DFT results

crystal  space group  case  measured  functional  remark  result
MgZnO2  P3m1  -  -  PBE+D3  doubtful  harmonic average of the effective mass of holes over crystal directions 0.772 mₑ
Hf2ZrSe3Te3  P3m1  -1% biaxial strain in the (0001) plane  -  PBE+D3(BJ)  -  mean atomic volume 26 Å^3/atom
GeSi₃C  Cm, monoclinic  (001) in-plane biaxial strain of +2%  -  GFN1-xTB (tight binding)  -  electronic density of states near the Fermi level (within about 0.2 eV) 0.049 states/eV per atom
Ta₈Nb₂C₅  C2/m, monoclinic  -  -  r2SCAN+rVV10  -  E_f -0.7 eV/atom
zinc-blende GaBi  F-43m  -  -  r²SCAN  -  mean atomic volume 32 Å^3/atom
B2 PdCu  Pm3̄m, cubic  -  -  GGA-PBE  -  average Fermi velocity 3.892 10⁵ m/s
SnGeS3Se  P1  -  -  r²SCAN  -  CBM effective mass 0.38 mₑ
Na₉Sn₄  Cmcm, orthorhombic  [010], [001] shear strain component = +3%  -  PET-OMat-S (machine-learned potential)  -  elastic strain energy 0.599 meV per atom; tangential stress 0.222 GPa
KScHf₂O₆  Amm2, orthorhombic  at a pressure of 10 GPa  -  GLLB-SC  -  harmonic average of the effective mass of holes over crystal directions 1.743 mₑ
1T'-tantalum(IV) telluride  C2/m, monoclinic  (001) in-plane biaxial strain of -1%  -  rev-vdW-DF2  -  electronic density of states near the Fermi level (within about 0.2 eV) 0.361 states/eV per atom; elastic strain energy 1.791 meV per atom; mean in-plane stress σ∥ (positive = tensile) -1.125 GPa
FeCo₂Pd₂  I4/mmm, tetragonal  -  -  MACE-MPA-0 (machine-learned potential)  -  lowest zone-centre optic mode frequency (negative when imaginary) 89.94 cm⁻¹
silver indium disulfide  Fdd2, orthorhombic  -  AgInS2 (R-3m): volume = 19.76 Å³/atom (diffraction)  PET-OMAD-S (machine-learned potential)  -  mean atomic volume 24 Å^3/atom
Pb₅S₂Se₃  R3̄m, rhombohedral  uniaxial strain ε = +0.5% along [112̄0]  -  PET-OMat-S (machine-learned potential)  -  elastic strain energy 0.089 meV per atom; uniaxial stress (tension positive) 0.215 GPa
Al₄TeSeS₂  P3m1, trigonal  uniaxial strain ε = +3% along [112̄0]  -  PBE+D3(BJ)  -  elastic strain energy 5.267 meV per atom; uniaxial stress (tension positive) 2.363 GPa
Fe₂CoNi₃B₆  Amm2, orthorhombic  -2.25% (010) biaxial strain, out-of-plane dimension fixed  -  GGA-PBEsol  -  avg. NN distance rNN 1.904 angstrom; minimum first-shell coordination distance d_min of Co 2.031 angstrom; longest Co bond length in the first coordination shell 2.103 angstrom
Ba₃SrBi₂  Immm, orthorhombic  (010) in-plane biaxial strain of +1.5%  -  LDA  -  electronic density of states near the Fermi level (within about 0.2 eV) 0.352 states/eV per atom
NiAs-type aluminum monophosphide  P6₃/mmc, hexagonal  (0001) in-plane biaxial strain of +0.5%  -  LDA  -  electronic density of states near the Fermi level (within about 0.2 eV) 0.159 states/eV per atom; average Fermi velocity 6.174 10⁵ m/s; elastic strain energy 0.629 meV per atom; mean in-plane stress σ∥ (positive = tensile) 1.091 GPa
BST 50/50  Fm3̄m, cubic  +2.4% (001) biaxial strain, out-of-plane dimension fixed  -  GGA-PBEsol  -  elastic strain energy 17.53 meV per atom; mean in-plane stress σ∥ (positive = tensile) 9.140 GPa
As3N5  Imm2  -  -  LDA  -  harmonic average of the effective mass of holes over crystal directions 1.389 mₑ
Li₂HgI₄  I4̄, tetragonal  -  -  PET-OMat-S+D3(BJ) (machine-learned potential)  without LO-TO splitting  top zone-centre optical mode 325 cm⁻¹
NiMnSb  I4̄m2, tetragonal  -  NiMnSb (F-43m): volume = 17.29 Å³/atom (diffraction)  PET-OMat-S (machine-learned potential)  not the ground state  mean atomic volume 17 Å^3/atom
HgMnSSe  P3m1, trigonal  -  -  WC  not the ground state  net spin moment 1.2 Bohr magnetons per atom
zirconium(IV) silicate  Cmmm, orthorhombic  -  ZrSiO4 (I41/amd): volume = 10.99 Å³/atom (diffraction)  BLYP  -  mean atomic volume 11 Å^3/atom
WNbS₃Se  Cm, monoclinic  -  -  GFN1-xTB (tight binding)  -  K0 61 GPa
tungsten mononitride  P6₃/mmc, hexagonal  -  WN (P-6m2): volume = 10.23 Å³/atom (diffraction)  GGA-PBEsol  -  mean atomic volume 10 Å^3/atom
AlN  F-43m  -  AlN (P63mc): bulk modulus = 200 GPa  rev-vdW-DF2  -  K0 198 GPa
magnesium tin nitride  P3m1, trigonal  -  -  PET-OMat-S (machine-learned potential)  -  mean atomic volume 14 Å^3/atom
Ba₃NdCoO₆  R3̄c, rhombohedral  -  -  PBE+U  -  E_f -2.8 eV/atom
AgCuIn  Imma, orthorhombic  -  -  GGA-PBEsol  -  electronic density of states near the Fermi level (within about 0.2 eV) 0.288 states/eV per atom
Ti₆ZnAlC₂  P4/mmm, tetragonal  -  -  GGA-PBEsol  -  theoretical density 4.754 g/cm³; avg. NN distance rNN 2.234 angstrom; unit-cell parameter a 4.131 angstrom; cell parameter along the c axis 8.260 angstrom; ⟨dNN⟩ (Zn site, 12-fold coordination) 2.915 angstrom
rutile titanium(IV) oxide  P4₂/mnm, tetragonal  (001) in-plane biaxial strain of +1.5%  unstrained TiO2 (P42/mnm): volume = 10.41 Å³/atom (diffraction)  MACE-MPA-0 (machine-learned potential)  -  mean atomic volume 11 Å^3/atom
BaSe2  I4/mmm  -  -  PBE+D3  -  lowest zone-centre optic mode frequency (negative when imaginary) 55.45 cm⁻¹